WP<sub>4</sub>O<sub>12</sub> in C2/m / r²SCAN+U / largest local spin moment inside an integration sphere 0.94 μ_B / altermagnetic stabilisation energy, min E<sub>other</sub> − min E<sub>AM</sub> -1.2 meV per magnetic atom
SrMoSbO<sub>6</sub> in P-31c / hybrid DFT (HSE06) / calculated E<sub>g</sub> (direct) 1.94 eV
Y(CN<sub>2</sub>)F in Cmcm / DFT (r2SCAN) / average atomic basin volume of yttrium from Bader analysis 12.5 Å³ / average atomic basin volume of carbon from Bader analysis 5.2 Å³ / average atomic basin volume of nitrogen from Bader analysis 14.3 Å³ / average atomic basin volume of fluorine from Bader analysis 12.5 Å³
EuRhGe3 in I4mm / DFT (r2SCAN) / K<sub>0</sub> 96 GPa [measured: bulk modulus 73 GPa (powder, synchrotron XRD in helium)]
MgPd2Zn in P4/mmm / DFT (r2SCAN) / closest Pd–Zn contact distance 2.63 Å / closest Mg–Pd contact distance 2.75 Å
C<sub>7</sub>H<sub>8</sub>Cl<sub>2</sub>O<sub>4</sub> in C2 / r²SCAN+rVV10 shifted to the HSE06 gap / long-wavelength index of refraction 1.62 / electronic part of the relative permittivity (ε<sub>el</sub>) 2.63 / refractive index at 589 nm 1.64 / long-wavelength birefringence 0.207 / birefringence value (Δn) at λ = 589 nm 0.221 / ν<sub>d</sub> 51
C<sub>16</sub>H<sub>13</sub>NO<sub>3</sub> in P-1 / r²SCAN+rVV10 / m<sub>h</sub>* at 16° from [1−11] 3.4 m_0 / m<sub>h</sub>* at 27° from [110] 5.9 m_0 / m<sub>h</sub>* at 29° from [1−1−1] 6.5 m_0
Sr<sub>2</sub>Pd<sub>4</sub>Zn<sub>3</sub>Ga in P-4m2 / DFT (r2SCAN) / K<sub>0</sub> 83 GPa
C<sub>16</sub>H<sub>12</sub>BrMnN<sub>2</sub>O<sub>3</sub>S in P-1 / r²SCAN+rVV10 / net magnetic moment μ 0.00 μB per atom
Zr2Co in Immm / DFT (r2SCAN) / unscreened plasma frequency 3.75 eV / square root of the mean-square Fermi velocity 3.13 ×10⁵ m/s / electrical resistivity times electron MFP 12.1 ×10⁻¹⁶ Ω m² / ω<sub>p</sub>,min 2.31 eV / maximum plasma energy ħω_p 4.92 eV / resistivity scaling figure of merit ρλ for the best axis 6.99 ×10⁻¹⁶ Ω m²
neodymium ruthenate in Fd-3m / DFT (r2SCAN) / avg. spin mag. moment per Ru (own + induced) 1.85 μ_B
quaternary Heusler MnCoNiGa / DFT (r2SCAN) / Mn 3d partial density of states at the Fermi level per eV per Mn atom 0.26 / Co 3d partial density of states at the Fermi level per eV per Co atom 0.22 / Ni 3d partial density of states at the Fermi level per eV per Ni atom 0.14 / Ga 4s partial density of states at the Fermi level per eV per Ga atom 0.032 / Ga 4p partial density of states at the Fermi level per eV per Ga atom 0.19